First-principles data

At the HSE06 hybrid DFT level, CuAlTe<sub>2</sub> (copper aluminum ditelluride) (Pmc2<sub>1</sub>) shows a calculated E<sub>g</sub> (direct) of 1.74 eV. As measured, CuAlTe2 (I-42d) has a band gap of 2.06 eV.
According to r2SCAN meta-GGA, Ti<sub>6</sub>N<sub>7</sub>(20-1) (Cm) has an E<sub>surf</sub> of 1.57 J m-2.
According to r2SCAN+rVV10, the (001) surface of NiHf4Te3 (P4/nmm) (no spin) has a WF of 4.09 eV.
According to HSE06+D3, PbF<sub>3</sub> (P-31c) has a volume of 19.1 A^3/atom.
At the r2SCAN+rVV10 level, HfTi<sub>3</sub>O<sub>8</sub>(001) (P-1) shows an E<sub>surf</sub> of 0.88 J m-2.
According to r2SCAN meta-GGA, Cs<sub>2</sub>Ba<sub>4</sub>CuZn<sub>4</sub>Ge<sub>4</sub>Si<sub>25</sub> (I-4) has a K<sub>0</sub> of 71 GPa.
At the r2SCAN meta-GGA level, CsCuP<sub>2</sub>S<sub>6</sub> (I4/mcm) shows an enthalpy of formation of -0.52 eV/atom.
At the r2SCAN+U level, a neutral O vacancy in Ba2HfTiO6 (Fm-3m) (O-rich) shows a formation energy of 6.56 eV.
According to r2SCAN+rVV10, Hg10TcSiSe4S8 (P1) has a maximum local magnetic moment of 2.97 Bohr magnetons, a μ_0M_s of 0.00 T and a magnetic energy difference ΔE = E<sub>other</sub> − E<sub>FM</sub> (lowest-energy other order) of -21 meV per magnetic atom.
At the r2SCAN meta-GGA level, AsSe<sub>2</sub> (C2) shows an electron density-of-states effective mass of 0.88 mₑ, a density of states effective mass of holes m<sub>dh</sub> of 1.23 mₑ, a minimum energy separation to the next conduction band for states near the CBM of 0.03 eV, a lightest principal electron mass of 0.22 mₑ, a largest principal value of the conduction-band effective mass tensor of 0.75 mₑ and a magnitude of the exchange splitting of the conduction band edge of 0.00 eV.
According to r2SCAN meta-GGA, Mo8Pd4CN5 (P-6m2) has a ρ of 9.95 g/cm^3, an E<sub>hull</sub> (compound itself excluded from the hull) of 45 meV per atom, a cohesive energy E<sub>c</sub> of 5.47 eV/atom and a total density of states (TDOS) at E<sub>F</sub> of 0.59 per eV per atom.
At the r2SCAN+rVV10 level, IrSbTe (Pmn2<sub>1</sub>) shows a volume of 23.0 A^3/atom.
At the r2SCAN meta-GGA level, Ti<sub>4</sub>Au<sub>2</sub>Al<sub>3</sub> (I4/mmm) (remark: the magnetic order is undecided) shows a magnetic moment of 0.00 μB/atom.
According to r2SCAN meta-GGA, PtGa<sub>5</sub>Al<sub>3</sub>O<sub>14</sub> (P1) has a volume of 9.5 A^3/atom.
According to r2SCAN+rVV10, NaSiSe<sub>2</sub> (P2/m) has an enthalpy of formation of -0.75 eV/atom.
According to r2SCAN meta-GGA, Cs<sub>2</sub>Rb<sub>2</sub>BaSrTh<sub>2</sub>O<sub>8</sub> (Pma2) has a shear modulus of 29 GPa and a Young's modulus (Y) of 74 GPa.
According to r2SCAN meta-GGA, Fe10Pt17Al3 (P-1) has a volume of 14.3 A^3/atom.
At the HSE06 hybrid DFT level, Sr3Y2Ge3O12 (Ia-3d) shows a calculated E<sub>g</sub> (direct) of 5.06 eV, a bandgap calculated with spin–orbit coupling (SOC) of 5.06 eV, a ρ of 5.01 g/cm^3 and an E<sub>hull</sub> (compound itself excluded from the hull) of -38 meV per atom.
According to r2SCAN meta-GGA, Y5Si4 (P21/c) has a calculated electronic band gap of 0.00 eV.
According to r2SCAN meta-GGA, Ni17Rh2O20 (P-1) has a volume of 9.3 A^3/atom.
According to r2SCAN+D4, LiUO<sub>3</sub>Cl (Imma) has a ρ of 4.93 g/cm^3.
At the r2SCAN meta-GGA level, KBaZrTaO<sub>6</sub> (F-43m) shows a K<sub>0</sub> of 181 GPa.
At the r2SCAN meta-GGA level, V<sub>6</sub>MoTc<sub>2</sub> (C2/m) shows a K<sub>0</sub> of 234 GPa.
At the r2SCAN meta-GGA level, L12 YPt<sub>3</sub>(221) (Pm-3m) shows an E<sub>surf</sub> of 1.86 J m-2.
According to r2SCAN meta-GGA, AlB<sub>3</sub>C<sub>3</sub> (R-3c) has an enthalpy of formation of -0.03 eV/atom.
At the r2SCAN+rVV10 level, CdAl<sub>2</sub>Br<sub>8</sub> (cadmium tetrabromoaluminate) (Pc) shows a K<sub>0</sub> of 13 GPa.
According to r2SCAN meta-GGA, Ce<sub>2</sub>Mo<sub>3</sub>O<sub>12</sub> (P-42<sub>1</sub>m) (remark: the magnetic order is undecided) has a maximum local magnetic moment of 0.92 Bohr magnetons, a μ_0M_s of 0.07 T and a magnetic energy difference ΔE = E<sub>other</sub> − E<sub>FM</sub> (lowest-energy other order) of 0.0 meV per magnetic atom.
At the r2SCAN meta-GGA level, the (130) surface of Ti2VN3 (Immm) shows a WF of 2.91 eV.
According to r2SCAN meta-GGA, ZrSn<sub>3</sub>O<sub>8</sub>(031) (Pmn2<sub>1</sub>) (remark: may be polar) has an E<sub>surf</sub> of 1.49 J m-2.
According to r2SCAN+U, FeGa<sub>3</sub>O<sub>6</sub> (P2<sub>1</sub>/m) has a maximum local magnetic moment of 3.99 Bohr magnetons, a μ_0M_s of 0.00 T and a magnetic energy difference ΔE = E<sub>other</sub> − E<sub>FM</sub> (lowest-energy other order) of -18 meV per magnetic atom.
According to r2SCAN meta-GGA, Ti<sub>5</sub>Ga<sub>4</sub> (P6<sub>3</sub>/mcm) has a ρ of 5.98 g/cm^3, an E<sub>hull</sub> (compound itself excluded from the hull) of 18 meV per atom, a cohesive energy E<sub>c</sub> of 4.36 eV/atom and a total density of states (TDOS) at E<sub>F</sub> of 0.84 per eV per atom.
According to r2SCAN+U, MgV<sub>3</sub>O<sub>4</sub> (I4/mmm) has an enthalpy of formation of -2.35 eV/atom.